InScO3 (P6_3/mmc, No. 194) by MACE-MPA-0+D3(BJ) (machine-learned potential) (remark: without LO-TO splitting) => top optical phonon 588 cm-1
Ge2Ga2Te5 (Cm) by PET-OMat-S (machine-learned potential) (remark: without LO-TO splitting) => top optical phonon 185 cm-1
Cd3SeTe2 (P3m1, No. 156), pressurized to 4.5 GPa by bond-order (force field) (remark: without LO-TO splitting) => top optical phonon 240 cm-1
ordered ZnSe0.5Te0.5 (P3m1, No. 156) by Stillinger-Weber (force field) (remark: without LO-TO splitting) => top optical phonon 314 cm-1
Sr2BiTaO6 (I4/m) by MACE-MPA-0 (machine-learned potential) (remark: without LO-TO splitting) => top optical phonon 731 cm-1
ordered BiIn0.5Ga0.5O3 (P-3m1, No. 164) by MACE-MPA-0 (machine-learned potential) (remark: without LO-TO splitting) => top optical phonon 499 cm-1
NbN (Fm-3m) by PW91 (remark: without LO-TO splitting) => top optical phonon 358 cm-1
gamma-GaSe (R3m), +0.75% biaxial strain in the (0001) plane by rVV10 (remark: without LO-TO splitting) => top optical phonon 284 cm-1; vs expt.: unstrained GaSe (γ, R3m): highest zone-centre phonon = 307.4 cm⁻¹ (single crystal, 298 K, A1 mode, Raman scattering)
Cs2Mg3N2S (P6/mmm, No. 191) by PET-OMat-S (machine-learned potential) (remark: without LO-TO splitting) => top optical phonon 834 cm-1
α-cristobalite SiO2 (P41212) by GGA-PBEsol (remark: without LO-TO splitting) => top optical phonon 1184 cm-1; vs expt.: highest zone-centre phonon = 1196 cm⁻¹ (powder, infrared spectroscopy)
Li2Be2CTe (P4mm, No. 99) by PET-OMat-S (machine-learned potential) (remark: doubtful: it relaxed to a cell whose proportions differ from the given one's by over 8%; without LO-TO splitting) => top optical phonon 641 cm-1
MoSeTe (P63mc) by MACE-MPA-0+D3(BJ) (machine-learned potential) (remark: without LO-TO splitting) => top optical phonon 305 cm-1
cubic WO3, under biaxial strain of -0.5% in the (001) plane by GGA-PBE (remark: without LO-TO splitting) => top optical phonon 581 cm-1
CaF2 (P4_2/mnm, No. 136), under biaxial strain of +3.6% in the (001) plane by GGA-PBE (remark: without LO-TO splitting) => top optical phonon 381 cm-1; vs expt.: unstrained CaF2 (fluorite, Fm-3m): highest zone-centre phonon = 320 cm⁻¹ (Raman spectroscopy)
ordered CoNiSi0.5Ge1.5 (Pm, No. 6) by PET-OMat-S (machine-learned potential) (remark: without LO-TO splitting) => top optical phonon 372 cm-1
ordered In0.5Ga0.5S, ultrathin sheet by PET-OMat-S (machine-learned potential) (remark: without LO-TO splitting) => top optical phonon 306 cm-1
zinc-blende CdTe (F-43m), +0.5% uniaxial strain along [111] by GGA-PBEsol (remark: without LO-TO splitting) => top optical phonon 141 cm-1; vs expt.: unstrained CdTe (F-43m): highest zone-centre phonon = 141 cm⁻¹ (Raman scattering)
TiS2 (P-3m1, No. 164) by PBE+D3(BJ) (remark: without LO-TO splitting) => top optical phonon 382 cm-1
ordered In0.5Ga0.5Sb (P3m1, No. 156) by LDA (remark: without LO-TO splitting) => top optical phonon 216 cm-1
rock-salt TiN, under biaxial strain of -3% in the (001) plane by MEAM (force field) (remark: without LO-TO splitting) => top optical phonon 637 cm-1
NiBr2 (R-3m, No. 166) by LDA (remark: without LO-TO splitting) => top optical phonon 212 cm-1
MoNbN2 (P4/mmm, No. 123) by GGA-PBE (remark: without LO-TO splitting) => top optical phonon 416 cm-1
PbSe, ultrathin sheet by PET-OMat-S (machine-learned potential) (remark: without LO-TO splitting) => top optical phonon 164 cm-1
rock-salt AgBr (Fm-3m, No. 225) by GGA-PBE (remark: without LO-TO splitting) => top optical phonon 68 cm-1; vs expt.: highest zone-centre phonon = 79 cm⁻¹ (290 K, far-infrared reflection)